DFT results

Calculations on Cd2Zn3S5 [R3m] ((0001) in-plane biaxial strain of +3.6%) with PBEsol yield a cell volume per atom of 22.3 Å³ per atom.
Calculations on LiGaAsCl [I212121] (under 3 GPa pressure) with RPBE yield a cell volume per atom of 22.7 Å³ per atom.
Calculations on rhombohedral As with LDA yield a cell volume per atom of 20.5 Å³ per atom. When As (R-3m) is measured, the volume is 21.52 Å³/atom (299 K, diffraction).
Calculations on TiTaRu2 [P4/mmm] ((001) in-plane biaxial strain of -1%) with r2SCAN yield a cell volume per atom of 15.0 Å³ per atom.